Calculated properties

compound	space group	experiment	method	result
purple plague (gold dialuminide)	No. 225	volume = 18.00 Å³/atom (diffraction)	hybrid DFT (HSE06)	volume 18.2 Å3/atom
CuAgZnIn	No. 216	-	HSE12	electronic density of states near the Fermi level (within about 0.2 eV) 0.149 states/eV per atom